Calculations on Ba2Nb3VO12 in P1, no. 1 with DFT (r2SCAN) yield an average volume per atom of 13.6 Å³/atom.
With DFT (r2SCAN), we obtain for Tl2PbSb in P4/nmm, no. 129 an average volume per atom of 31.1 Å³/atom.
With DFT (r2SCAN), we obtain for SrNiSn2 in Cmcm, no. 63 an average volume per atom of 24.4 Å³/atom.
With DFT (r2SCAN), we obtain for Rb2ZrO3 in C2/m, no. 12 an average volume per atom of 17.0 Å³/atom.
With DFT (r2SCAN), we obtain for AcHO in P-43m, no. 215 an average volume per atom of 17.8 Å³/atom.
Calculations on MgInBr3 in R-3, no. 148 with r2SCAN+rVV10 yield an average volume per atom of 31.5 Å³/atom. Experimentally, MgInBr3 (Pnma) has a volume of 28.69 Å³/atom (diffraction).
With DFT (r2SCAN), we obtain for KAu(BrO3)4 in P1, no. 1 an average volume per atom of 16.8 Å³/atom.
With r2SCAN+D4, we obtain for ordered W0.5Mo0.5Te2 in Pmma, no. 51 an average volume per atom of 25.9 Å³/atom.
With DFT (r2SCAN), we obtain for Li5VB4 in R-3m, no. 166 an average volume per atom of 12.9 Å³/atom.
Calculations on Li2SeO4·H2O in P1, no. 1 with DFT (r2SCAN) yield an average volume per atom of 11.1 Å³/atom. In the lab, Li2H2SeO5 (P21) shows a volume of 11.30 Å³/atom (293 K, diffraction).
With HSE06+D3, we obtain for HgZnI4 in P21/m an average volume per atom of 36.7 Å³/atom.
Calculations on LuHfAu4 in P4/mmm, no. 123 with DFT (r2SCAN) yield an average volume per atom of 19.0 Å³/atom.
With DFT (r2SCAN), we obtain for LiSrWN3 in Cc an average volume per atom of 15.2 Å³/atom.
Calculations on Pd6In2B in Fm-3m, no. 225 with DFT (r2SCAN) yield an average volume per atom of 15.1 Å³/atom.
Calculations on Cs6HgC48 in P6/mmm, no. 191 with DFT (r2SCAN) yield an average volume per atom of 14.0 Å³/atom.
Calculations on Cs2TlSbCl6 in Fm-3m, no. 225 with hybrid DFT (HSE06) yield an average volume per atom of 37.3 Å³/atom.